Simulation summary

[LDA] Al2AsP (space group P-4m2), +1.5% uniaxial strain along [001]: static k value = 11
[PET-OMAD-S (machine-learned potential)] GaAlNP (space group P3m1): G_VRH = 48.61 GPa, modulus of elasticity (Hill average) = 127.0 GPa, stiffness matrix element C11 = 159.7 GPa, stiffness matrix element C12 = 75.16 GPa, stiffness matrix element C13 = 70.21 GPa, stiffness matrix element C33 = 252.5 GPa
[r²SCAN] SnReTe4 (space group P2/m): theoretical density = 7.753 g/cm3, avg. NN distance r_NN = 2.729 Å, lattice parameter along the a axis = 6.297 Å, b = 3.657 Å, length of lattice vector c = 7.614 Å, cell angle beta (conventional cell) = 95.21 °
[r²SCAN] Sn4GeSi7 (space group Cm), +2% uniaxial strain along [010]: V/N = 25 Å3/atom
[GFN1-xTB (tight binding)] SiGe (space group R3m) (remark: doubtful: the gap is so narrow that the bands may be inverted): conduction-band effective mass = 0.31 mₑ
[PBEsol] CaPbAl4Te8 (space group P422) (remark: doubtful: it includes the strain energy of another functional's geometry): E_f = -0.6 eV atom⁻¹
[PET-OMAD-S (machine-learned potential)] GeSi4C5 (space group R3m) (remark: without LO-TO splitting): ω_max(Γ) = 897 cm⁻¹
[PBE+D3(BJ)] SrBiS2F (space group P4/nmm): computed band-gap energy = 0.9 eV; vs expt.: optical gap 1.07 eV (at an unstated temperature, by optical absorption, on a powder)
[GLLB-SC] CaPdBr6 (space group R-3) (remark: doubtful): conduction-band effective mass = 3.66 mₑ
[LDA] AuCu6 (space group R-3m), -1% uniaxial strain along [0001]: density of states within about 0.2 eV of the Fermi energy = 0.297 states/eV per atom
[r²SCAN] Zn2SSe (space group P3m1), +1.6% biaxial strain in the (0001) plane: lattice parameter along the a axis = 3.964 Å, length of lattice vector c = 12.70 Å, theoretical density = 4.645 g/cm3, avg. NN distance r_NN = 2.386 Å, shortest Se–neighbor distance in the first coordination shell = 2.439 Å, maximum first-shell bond length around selenium = 2.463 Å
[r²SCAN] BaIn2 (space group P4/nmm), -4.5% uniaxial strain along [110], other dimensions held: strain energy per atom = 16.56 meV/atom, uniaxial normal stress (compression negative) = -3.626 GPa
[PBEsol] Rb4Br3Cl (space group Im-3m), on the lattice of Cs4Br3Cl: average ε_∞ = 2.749, orientationally averaged refractive index in the long-wavelength limit = 1.658, n_e − n_o = 0.000
[PBE] α-quartz SiO2 (space group P3121), +1.5% biaxial strain in the (0001) plane, other dimensions held: avg. NN distance r_NN = 1.637 Å, shortest O–neighbor distance in the first coordination shell = 1.637 Å, maximum first-shell bond length around oxygen = 1.639 Å
[PBE+D3(BJ)] VPtS2Se2 (space group Pm), on the lattice of SnPtS2Se2: magnetic moment per atom = 0.2 μB/atom
[PBE+U] SrCaSn2O6 (space group Imm2): conduction-band effective mass = 0.36 mₑ
[PET-MAD-S 1.6 (machine-learned potential)] NiAs-type SnCu (space group P63/mmc), +1% uniaxial strain along [0001] (remark: without LO-TO splitting): ω_max(Γ) = 213 cm⁻¹
[GLLB-SC] Si2GeO6 (space group C2), -1.5% uniaxial strain along [100] (remark: doubtful): hole effective mass m_h* harmonically averaged over directions = 4.631 mₑ
[LDA] Ga4P3As (space group Pmm2): computed band-gap energy = 1.2 eV; vs expt.: GaP0.75As0.25 (alloy, F-43m): band gap 2.12 eV (300 K, indirect, single-crystal epitaxial film, optical measurement)
[PBEsol] monoclinic sodium azide, at 3 GPa: V/N = 13 Å3/atom
[r²SCAN] RbAlPBr (space group Cc), +0.5% biaxial strain in the (100) plane: conduction-band effective mass = 0.31 mₑ
[r²SCAN] HgZnS2 (space group P63mc), +4.5% shear strain between [1-100] and [0001]: conduction-band effective mass = 0.10 mₑ
[RPBE] Zn4STe2Se (space group Pmm2): computed band-gap energy = 1.0 eV
[PBEsol] MnPb (space group P213): magnetic moment per atom = 1.6 μB/atom